Simulation summary

15R-SiC in R3m (-0.8% uniaxial strain along [11-20]) was studied in HSE06 (remark: without LO-TO splitting), where its ω_max(Γ) equals 963 cm^-1. As measured, unstrained SiC (15R, R3m) has a highest zone-centre phonon of 965 cm⁻¹ (Raman).
Within r2SCAN, AlB2-type MgB2 in P6/mmm, no. 191 (remark: without LO-TO splitting) is found to have an ω_max(Γ) of 709 cm^-1.
Within HSE06, SnZrSi2O7 in C2, no. 5 (remark: without LO-TO splitting) is found to have an ω_max(Γ) of 1029 cm^-1.
Within r2SCAN, Sr2MgBi2 in Cmc21, no. 36 (remark: without LO-TO splitting) is found to have an ω_max(Γ) of 234 cm^-1.
Within r2SCAN, TaW5 in Cmmm, no. 65 (-2.4% [001] uniaxial strain) (remark: without LO-TO splitting) is found to have an ω_max(Γ) of 231 cm^-1.
GeSe in Cmcm, no. 63 was studied in r2SCAN+rVV10 (remark: without LO-TO splitting), where its ω_max(Γ) equals 323 cm^-1. When GeSe (gamma, hexagonal layered, P63mc) is measured, the highest zone-centre phonon is 269 cm⁻¹ (Raman spectroscopy).
CaScTaAu2 in I-4m2, no. 119 was studied in PBEsol (remark: without LO-TO splitting), where its ω_max(Γ) equals 234 cm^-1.
Within PET-OMat-S (machine-learned potential), NaLi3B2F10 in C2/m, no. 12 (remark: without LO-TO splitting) is found to have an ω_max(Γ) of 1051 cm^-1.
Au4AgSn3 in Pmm2, no. 25 was studied in HSE06 (remark: without LO-TO splitting), where its ω_max(Γ) equals 169 cm^-1.
Ti2IrNiCu2Al2 in P-4m2, no. 115 was studied in PET-OMat-S (machine-learned potential) (remark: without LO-TO splitting), where its ω_max(Γ) equals 331 cm^-1.
PbSi5 in C2/m, no. 12 (+2.4% equibiaxial strain in (001)) was studied in PET-OMAD-S (machine-learned potential) (remark: without LO-TO splitting), where its ω_max(Γ) equals 469 cm^-1.
antiperovskite Ba3SnO was studied in PET-OMat-S (machine-learned potential) (remark: without LO-TO splitting), where its ω_max(Γ) equals 174 cm^-1.